DFT results

[r2SCAN+rVV10] MnAs2Se4 (C2/m): bulk modulus = 29 GPa
[r2SCAN meta-GGA] CsNdCdTe3 (Cmcm): bulk modulus = 18 GPa
[r2SCAN meta-GGA] BaPdGe2 (Cmcm): bulk modulus = 67 GPa
[r2SCAN meta-GGA] NbMoB2 (Amm2): bulk modulus = 297 GPa
[r2SCAN meta-GGA] Dy3GaTe2 (Immm): bulk modulus = 62 GPa
[r2SCAN+U] CaMg6MnO8 (P4/mmm): bulk modulus = 154 GPa
[r2SCAN meta-GGA] tristrontium silicate (Sr3SiO5) (I4/mcm): bulk modulus = 95 GPa
[r2SCAN meta-GGA] La3BiS6 (P2_1/m): bulk modulus = 73 GPa
[r2SCAN+rVV10] Ba2Cu6P5 (I4/mmm): bulk modulus = 82 GPa
[r2SCAN meta-GGA] YHf3N4 (Cmmm): bulk modulus = 252 GPa
[r2SCAN+rVV10] SnSb4Se5S2 (P-3m1): bulk modulus = 38 GPa
[r2SCAN meta-GGA] Mn3Rh13 (Im-3m): bulk modulus = 231 GPa
[r2SCAN meta-GGA] Sr2FeAl3O8 (P21): bulk modulus = 77 GPa
[r2SCAN meta-GGA] Th3IrTe2 (C2/m): bulk modulus = 67 GPa
[r2SCAN+rVV10] holmium oxide (Ho2O3) (Ia-3): bulk modulus = 163 GPa; vs observed: bulk modulus 155 GPa (powder, equation of state)
[r2SCAN meta-GGA] Rb2LiGaF6 (R-3m): bulk modulus = 47 GPa